Computed values

- Au4Ga3Bi3 (P3m1), +0.5% biaxial strain in the (0001) plane: DFT-HSE06 theoretical band gap 0.00 eV
- Ge2 H6 K1 Rb1 (Pm, No. 6): PET-OMat-S (machine-learned potential) Voigt–Reuss–Hill shear modulus 6.63 GPa, Hill Young's modulus EH 16.26 GPa, Poisson's ratio (Hill) 0.226, longitudinal sound speed in the polycrystalline material 2.767 km s⁻¹, shear sound speed (polycrystalline) 1.646 km s⁻¹, ΘD (elastic) 204.3 K
- C12H4N2Se2 (P-1): r2SCAN+D3(BJ) (remark: doubtful) hole effective mass (harmonic mean over directions) 2.999 mₑ
- In4Se5S3 (Cm), Cm order with 40% unlike pairs: DFT (LDA) (remark: doubtful: it includes the strain energy of another functional's geometry) enthalpy of formation -0.45 eV atom⁻¹
- La2MoO6 (Ccce): DFT-HSE06 theoretical Eg (direct) 4.075 eV [experiment: La2MoO6 (I-42m): band gap 3.65 eV (powder, absorption edge from reflection spectrum)]
- Ti4AgAl5 (P4/mmm): DFT-PBEsol volume 15.8 Å³ per atom
- ZnSiPBi (Cc): DFT-r2SCAN CBM effective mass 0.38 mₑ
- O5 Ta1 V1 (P-1, No. 2): PET-OMAD-S (machine-learned potential) volume 11.0 Å³ per atom [experiment: O5 Ta1 V1 (Pnma): volume 16.19 Å³/atom (diffraction)]
- Co1 Si1 Ta1 (F-43m, No. 216): DFT-PBEsol volume 14.4 Å³ per atom
- Ba1 Nb1 O6 Pb1 Ti1 (I4/mmm, No. 139): PET-OMat-S (machine-learned potential) volume 13.5 Å³ per atom
- Mn1 Nb2 (I4/mmm, No. 139): PBEsol+DMFT largest lasting magnetic moment of any d shell in the paramagnetic regime 0.163 μB, highest instantaneous on-site magnetic moment of the d electrons 1.906 μB, QP mass enhancement 1.216
- Mo6 Nb2 Ta1 (C2/m, No. 12), -1.5% uniaxial strain along [100]: PET-OMat-S (machine-learned potential) volume 16.5 Å³ per atom
- As3 Ga7 P2 Sb2 (Cm, No. 8), at 0.5 GPa: DFT-HSE06 theoretical band gap 0.97 eV
- Ag1 Bi1 O1 Se1 (P4/nmm, No. 129): MGGAC hole effective mass (harmonic mean over directions) 0.489 mₑ
- Cd1 Cl6 K4 (R-3c, No. 167), -1.5% biaxial strain in the (0001) plane: evGW0@r2SCAN theoretical band gap 7.22 eV
- Au1 Ni2 Pt2 Sc1 (Imm2, No. 44): DFT-PBEsol volume 14.7 Å³ per atom